Calculated properties

InGaS3 (Cmc2_1), -1.5% equibiaxial strain in (010) / r2SCAN+D3(BJ) / cell volume per atom: 21.9 A^3/atom
rutile GeO2 (P4_2/mnm), +2.4% uniaxial deformation along [110] / PET-OMAD-S+D3(BJ) (machine-learned potential) / cell volume per atom: 9.5 A^3/atom; vs measured: unstrained GeO2 (P42/mnm): volume 9.22 Å³/atom (diffraction)
scheelite-type CaMoO4 (I4_1/a), +2% equibiaxial strain in (001) / HSE06 hybrid DFT / calculated min. direct gap: 4.901 eV; vs measured: unstrained CaMoO4 (tetragonal scheelite, I41/a): band gap 3.79 eV (powder, UV-vis diffuse reflectance)
SnSeS4 (P2/m) / optB88-vdW / cell volume per atom: 22.6 A^3/atom
HfPt4 (I4/m) / DFT (PBEsol) / ΔHf: -0.74 eV atom⁻¹
NaLiCu2Br4 (I222) / HSEsol (remark: doubtful: it relaxed to a cell whose proportions differ from the given one's by over 8%) / calculated min. direct gap: 4.187 eV / directionally averaged hole effective mass (harmonic mean): 0.977 m0
corundum-type V2O3 (R-3c), -2.4% equibiaxial strain in (10-10) / r2SCAN meta-GGA (remark: without LO-TO splitting) / highest Γ-point phonon frequency: 590 cm-1
MgY2S3 (P-3m1) / TM / ΔHf: -1.94 eV atom⁻¹
CdHg2Zn2Se5 (I-4m2), -2% biaxial strain in the (001) plane / HSE06 hybrid DFT / calculated min. direct gap: 0.923 eV
CrGa (Cmcm) / PET-OMat-S (machine-learned potential) (remark: doubtful: it relaxed to a cell whose proportions differ from the given one's by over 8%; without LO-TO splitting) / highest Γ-point phonon frequency: 276 cm-1
Ca4Sn6AlZn (P1) / SOGGA (remark: doubtful: it includes the strain energy of another functional's geometry) / formation energy referenced to the Cm phases of Ca2Sn3Al and Ca2Sn3Zn: 0.086 meV/atom
pyrite-type GeN2, 10 GPa / SevenNet-l3i5 (machine-learned potential) / cell volume per atom: 8.6 A^3/atom